Calculated properties

Crystal	Space group	System	Theory	Remark	Result	measured
fcc nickel	-	-	revPBE	-	density of states N(E) averaged over approximately E$_F$ ± 0.2 eV 1.730 states/eV per atom; average Fermi velocity 2.769 10⁵ m/s; spin polarization near E$_F$ -79.54 %; largest atomic spin magnetic moment 0.631 μ_B	ordered moment = 0.6 μB (for Ni, reduced to saturation at 0 K)
Cu$_2$CdGeO$_4$	I4mm	-	MS2	-	density of states N(E) averaged over approximately E$_F$ ± 0.2 eV 0.377 states/eV per atom	-
TaMoN2	P63/mmc	-	PBEsol	-	density of states N(E) averaged over approximately E$_F$ ± 0.2 eV 0.330 states/eV per atom	-
zirconium nitride	P6$_3$/mmc	-2% [1$\bar{1}$00] uniaxial strain	PBEsol	-	density of states N(E) averaged over approximately E$_F$ ± 0.2 eV 0.281 states/eV per atom	-
indium monotelluride	Fm$\bar{3}$m	-	rVV10	-	density of states N(E) averaged over approximately E$_F$ ± 0.2 eV 0.514 states/eV per atom; average Fermi velocity 9.138 10⁵ m/s	-
ZrTiGe$_2$	Pmma	+3% shear, axes [010] and [001]	optB86b-vdW	-	density of states N(E) averaged over approximately E$_F$ ± 0.2 eV 0.476 states/eV per atom	-
TaGe$_2$Sb	R3m	-	SCAN	-	density of states N(E) averaged over approximately E$_F$ ± 0.2 eV 0.513 states/eV per atom; average Fermi velocity 4.160 10⁵ m/s	-
hexagonal close-packed ruthenium	-	biaxial ε$_∥$ = +1%, (0001) plane	r2SCAN	-	density of states N(E) averaged over approximately E$_F$ ± 0.2 eV 0.787 states/eV per atom; average Fermi velocity 6.681 10⁵ m/s	-
LiYAgP2	Pmmm	-	vdW-DF-cx	-	density of states N(E) averaged over approximately E$_F$ ± 0.2 eV 0.451 states/eV per atom; Hill-averaged shear modulus G$_H$ 30.63 GPa; Young's modulus (Voigt–Reuss–Hill average) 81.56 GPa; Voigt-Reuss-Hill Poisson ratio ν$_{VRH}$ 0.331; polycrystalline longitudinal elastic wave velocity v$_l$ 4.872 km s⁻¹; transverse acoustic velocity v$_T$ in polycrystalline form 2.446 km s⁻¹	-
Zn$_2$Al$_5$	C2/m	-	LDA	-	density of states N(E) averaged over approximately E$_F$ ± 0.2 eV 0.373 states/eV per atom	-
VSnTe$_4$	P2/m	-	PBE+D3(BJ)	-	density of states N(E) averaged over approximately E$_F$ ± 0.2 eV 0.714 states/eV per atom; spin polarization near E$_F$ 26.78 %; largest atomic spin magnetic moment 1.007 μ_B	-
fcc antimony	Fm$\bar{3}$m	-	PBE	-	density of states N(E) averaged over approximately E$_F$ ± 0.2 eV 0.723 states/eV per atom; average Fermi velocity 13.37 10⁵ m/s	-
MnFe	P4/mmm	-	r2SCAN	doubtful	density of states N(E) averaged over approximately E$_F$ ± 0.2 eV 1.385 states/eV per atom; average Fermi velocity 3.325 10⁵ m/s	-
La$_2$AlNiO$_6$	P4/mmm	biaxial ε$_∥$ = +0.5%, (001) plane	PBEsol	doubtful	density of states N(E) averaged over approximately E$_F$ ± 0.2 eV 0.098 states/eV per atom; spin polarization near E$_F$ 0.49 %; largest atomic spin magnetic moment 0.151 μ_B	-
NiAl6	R-3m	-3.6% biaxial strain in the (0001) plane, other dimensions held	PBEsol	-	density of states N(E) averaged over approximately E$_F$ ± 0.2 eV 0.372 states/eV per atom; strain energy per atom 30.96 meV atom⁻¹; ⟨σ$_∥$⟩ (tension positive) -10.05 GPa	-
NbWO$_5$	I4mm	constrained to the ZrWO$_5$ lattice	r2SCAN	-	density of states N(E) averaged over approximately E$_F$ ± 0.2 eV 0.294 states/eV per atom	-
TiZrCN	P4/mmm	under uniaxial strain of +3% in the [100] direction, other dimensions fixed	r2SCAN	-	density of states N(E) averaged over approximately E$_F$ ± 0.2 eV 0.327 states/eV per atom; average Fermi velocity 6.253 10⁵ m/s; strain energy per atom 13.76 meV atom⁻¹; uniaxial stress (+ tensile, − compressive) 12.85 GPa	-
shandite-type Co$_3$Sn$_2$S$_2$	-	biaxial ε$_∥$ = -2%, (11$\bar{2}$0) plane	PBEsol	-	density of states N(E) averaged over approximately E$_F$ ± 0.2 eV 0.476 states/eV per atom; spin polarization near E$_F$ 31.58 %; largest atomic spin magnetic moment 0.342 μ_B; strain energy per atom 9.370 meV atom⁻¹; ⟨σ$_∥$⟩ (tension positive) -4.951 GPa	unstrained Co3Sn2S2 (rhombohedral shandite, R-3m): ordered moment = 0.28 μB (single crystal, for Co, 8 K, elastic neutron scattering)
TaNb$_4$C$_5$	Amm2	-	r2SCAN	-	density of states N(E) averaged over approximately E$_F$ ± 0.2 eV 0.797 states/eV per atom	-
B1 indium nitride	-	biaxial ε$_∥$ = -0.75%, (001) plane	PBEsol	doubtful	density of states N(E) averaged over approximately E$_F$ ± 0.2 eV 0.018 states/eV per atom	-
HfWO$_4$	I$\bar{4}$m2	-	PBE	-	density of states N(E) averaged over approximately E$_F$ ± 0.2 eV 0.398 states/eV per atom	-
Nb$_2$W$_2$Mo	C2/m	-	PBEsol	-	density of states N(E) averaged over approximately E$_F$ ± 0.2 eV 0.506 states/eV per atom	-
Ag$_2$Cu$_3$InSn$_2$	Pm	+4.5% shear, axes [001] and [010]	PBE	-	density of states N(E) averaged over approximately E$_F$ ± 0.2 eV 0.349 states/eV per atom; strain energy per atom 3.067 meV atom⁻¹; shear stress 1.097 GPa	-
TaNbSe$_8$	P422	biaxial ε$_∥$ = -2.25%, (001) plane	PBE	-	density of states N(E) averaged over approximately E$_F$ ± 0.2 eV 0.259 states/eV per atom; strain energy per atom 11.30 meV atom⁻¹; ⟨σ$_∥$⟩ (tension positive) -3.325 GPa	-